Computed values

Ag₂SrSe₂ (I4/mmm) by DFT-PBEsol (remark: without LO-TO splitting) => highest zone-center phonon frequency 170 cm-1
Cl (Cmce) by PET-OMAD-S+D3(BJ) (machine-learned potential) (remark: doubtful: it relaxed to a cell whose proportions differ from the given one's by over 8%; without LO-TO splitting) => highest zone-center phonon frequency 467 cm-1; vs experiment: highest zone-centre phonon 540 cm⁻¹ (15 K, Raman spectroscopy)
HfZrNi4Al2 (P-6m2) by DFT-PBEsol (remark: without LO-TO splitting) => highest zone-center phonon frequency 362 cm-1
MoMgO₄ (P2₁/c) by DFT-PBEsol (remark: without LO-TO splitting) => highest zone-center phonon frequency 1001 cm-1
NiLi₂O₂ (P-3m1) by DFT-r2SCAN (remark: without LO-TO splitting) => highest zone-center phonon frequency 592 cm-1
MnK₂Cl₄Br₂ (I4/mmm), +1.2% biaxial strain in the (001) plane by DFT-PBEsol (remark: without LO-TO splitting) => highest zone-center phonon frequency 345 cm-1
Sc2NbB6 (P6/mmm) by PET-OMAD-S (machine-learned potential) (remark: without LO-TO splitting) => highest zone-center phonon frequency 797 cm-1
4H-Ge (P63/mmc), -1.6% uniaxial strain along [11-20] by DFT-r2SCAN (remark: without LO-TO splitting) => highest zone-center phonon frequency 302 cm-1; vs experiment: Ge (Fd-3m): highest zone-centre phonon 300 cm⁻¹ (at room temperature, by Raman spectroscopy, on intrinsic Ge)
PtCoF₆ (R-3), -0.8% biaxial strain in the (10-10) plane by SevenNet-l3i5 (machine-learned potential) (remark: without LO-TO splitting) => highest zone-center phonon frequency 566 cm-1
Gd₂Si₂O₇ (C2/m), at 20 GPa by DFT-HSE06 (remark: without LO-TO splitting) => highest zone-center phonon frequency 1083 cm-1
CdHgS₂ (Cm), on the lattice of HgZnS2 by PET-OMat-S (machine-learned potential) (remark: without LO-TO splitting) => highest zone-center phonon frequency 340 cm-1
Au₂SrGeS₂Se₂ (C2) by PET-OMat-S (machine-learned potential) (remark: without LO-TO splitting) => highest zone-center phonon frequency 354 cm-1
Al₂Ag₂SeS₃ (C2) by MACE-MPA-0 (machine-learned potential) (remark: without LO-TO splitting) => highest zone-center phonon frequency 406 cm-1
ZrIrPtNi (Pmmm) by DFT-PBEsol (remark: without LO-TO splitting) => highest zone-center phonon frequency 216 cm-1
ReRbCl₆ (R-3), +1% biaxial strain in the (10-10) plane by SevenNet-0 (machine-learned potential) (remark: without LO-TO splitting) => highest zone-center phonon frequency 328 cm-1
Sc2CuGa (P4/mmm) by DFT-PBEsol (remark: without LO-TO splitting) => highest zone-center phonon frequency 270 cm-1
Ag₃Co₃O₄ (R-3m) by DFT-r2SCAN (remark: not the ground state; without LO-TO splitting) => highest zone-center phonon frequency 662 cm-1
ZnHgMg₂S₄ (P-4m2) by BEEF-vdW (remark: without LO-TO splitting) => highest zone-center phonon frequency 383 cm-1
Zn₂LaBaSi₂ (P-3m1), +2% biaxial strain in the (0001) plane, other dimensions held by DFT-r2SCAN (remark: without LO-TO splitting) => highest zone-center phonon frequency 273 cm-1
Hg₂Pb₃SeTe₄ (R-3m) by DFT-r2SCAN (remark: without LO-TO splitting) => highest zone-center phonon frequency 127 cm-1
Mo₄NbW (P-3m1) by DFT-PBEsol (remark: without LO-TO splitting) => highest zone-center phonon frequency 252 cm-1
monoclinic Cu₂GeS₃ (Cc) by DFT-r2SCAN (remark: without LO-TO splitting) => highest zone-center phonon frequency 398 cm-1
In4As2NP (Cm), +3% uniaxial strain along [001], other dimensions held by DFT-PBEsol (remark: without LO-TO splitting) => highest zone-center phonon frequency 433 cm-1
PdLaSi (P-6m2), -1.2% uniaxial strain along [1-100] by DFT-r2SCAN (remark: without LO-TO splitting) => highest zone-center phonon frequency 306 cm-1
Al₇P₂As₃Sb₂ (R3m), +1.5% biaxial strain in the (10-10) plane by PET-MAD-S 1.6 (machine-learned potential) (remark: without LO-TO splitting) => highest zone-center phonon frequency 423 cm-1
HPbSeCl (C2/m), -1.5% biaxial strain in the (001) plane by rVV10 (remark: without LO-TO splitting) => highest zone-center phonon frequency 2262 cm-1
V₃NbNi₄ (I4/mmm) by SevenNet-0 (machine-learned potential) (remark: without LO-TO splitting) => highest zone-center phonon frequency 262 cm-1
Mo₂O₃ (R-3c), +0.5% uniaxial strain along [11-20] by DFT-r2SCAN (remark: without LO-TO splitting) => highest zone-center phonon frequency 719 cm-1
BaKSF (P4/nmm) by DFT-PBEsol (remark: without LO-TO splitting) => highest zone-center phonon frequency 298 cm-1
Ti₂TaSiC₄ (P3m1) by DFT-PBEsol (remark: without LO-TO splitting) => highest zone-center phonon frequency 755 cm-1
Li₄Au (I4/mmm), on the lattice of AuMg4 by DFT-r2SCAN (remark: without LO-TO splitting) => highest zone-center phonon frequency 364 cm-1
Tl2SeI4 (I4/mmm) by PET-OMAD-S (machine-learned potential) (remark: without LO-TO splitting) => highest zone-center phonon frequency 153 cm-1